Calculated properties

NiTiSi₂ [P4/mmm], +3% uniaxial strain along [001]
functional: WC
density of states within about 0.2 eV of the Fermi level: 0.503 states/eV per atom

AlAgSeS [I2₁2₁2₁]
functional: LAK
remark: doubtful: it includes the strain energy of another functional's geometry
formation energy: -0.86 eV per atom

Zr₂BaSrO₆ [Fm3̄m]
functional: MACE-MPA-0 (machine-learned potential)
longitudinal speed of sound in a polycrystal: 6.968 km/s
transverse speed of sound in a polycrystal: 3.958 km/s
elastic Debye temperature: 530.0 K

Ag₂K₂SeTe [P4mm]
functional: DFT-PBEsol
bulk modulus: 29 GPa

CeGd₃O₄ [Amm2], at 10 GPa
functional: DFT-r2SCAN
magnetic moment: 3.17 μB per atom

NiNa₅SN₂ [P4/mmm]
functional: DFT-PBEsol
formation energy: -0.24 eV per atom

Mo₄ZrHf [F4̄3m], at 10 GPa
functional: DFT-PBEsol
volume: 16.9 Å³ per atom

Sc2InBN4 [R-3m]
functional: DFT-PBE
volume: 10.4 Å³ per atom

Mn3V2O8 [Cmce]
functional: PBE+U
largest spin moment on one atom: 4.580 μB
lab value: ordered moment 3.9 μB (for Mn, 3.04 K, neutron powder diffraction)

LaFe2P2 [I4/mmm]
functional: DFT-r2SCAN
calculated band gap: 0.00 eV
lab value: band gap 0 eV (a metal, no gap)

Ag2AuAl [P3m1], at 2.5 GPa
functional: DFT-r2SCAN
volume: 16.5 Å³ per atom

PbGe3 [Cmcm], on the lattice of SnGe3
functional: PET-OMat-S (machine-learned potential)
remark: without LO-TO splitting
highest zone-center phonon: 260 cm⁻¹